First-principles data

With DFT-r2SCAN, we obtain for a neutral Al vacancy defect in alpha-LiAlO2 a vacancy-induced change in total magnetic moment of 3 Bohr magnetons.

With r2SCAN+U, we obtain for BaFeO3 (space group R3m) an energy above the lowest-energy combination of other phases of -38 meV/atom.

Calculations on Pt2Ge (space group Pnma) with DFT-r2SCAN yield a total magnetic moment per atom of 0.00 μ_B/atom.

With VASP (PBEsol), we obtain for Mo Σ5(210) with C a γ_GB of -0.147 J/m^2, a segregation energy of the least strongly bound solute atom of -2.85 eV and an excess free volume per unit boundary area of 0.389 angstrom.

With DFT-HSE06, we obtain for Sc3Te4Cl (space group C2/m) a calculated minimum vertical gap between the valence and conduction bands of 0.82 eV.

Calculations on BaCaSiO4 (space group Pnma) with DFT-r2SCAN yield a volume per atom of 14.7 Å^3/atom. In the lab, BaCaSiO4 (P63mc) shows a volume of 13.17 Å³/atom (diffraction).

With r2SCAN+rVV10, we obtain for Sr(OH)2 (space group Pnma) a formation energy from the elements of -2.01 eV atom⁻¹. Experimentally, Sr(OH)2 (Pnma) has a formation enthalpy of -959.4 kJ/mol (298 K).

Calculations on ZrIn3 (space group I4/mmm) with r2SCAN+rVV10 yield a crystallographic density D_x of 8.23 g cm⁻³, an energy above the lowest-energy combination of other phases of -28 meV/atom, a cohesive energy of 3.83 eV atom⁻¹ and a total DOS at the Fermi energy of 0.28 per eV per atom.

Calculations on ZnCo2O4 (space group Fd-3m) with DFT-r2SCAN yield a crystallographic density D_x of 6.27 g cm⁻³, an energy above the lowest-energy combination of other phases of -58 meV/atom and a cohesive energy of 4.68 eV atom⁻¹.

Calculations on hBN with C on B(0,0) N(-1,-2) with ΔSCF with r2SCAN yield an E_triplet − E_GS of 1.86 eV.

Calculations on La2PBr2 (space group P-3m1) with vdW-DF3-opt2 yield a volume per atom of 30.9 Å^3/atom.

Calculations on HfO2:Ti,Sc with a 3-fold V_O beside both dopants (Δμ(O) = −1.6 eV) with VASP (HSE06 single points, Freysoldt) (remark: Fermi level 2 eV below the conduction edge) yield a defect formation energy (DFE) of 2.69 eV.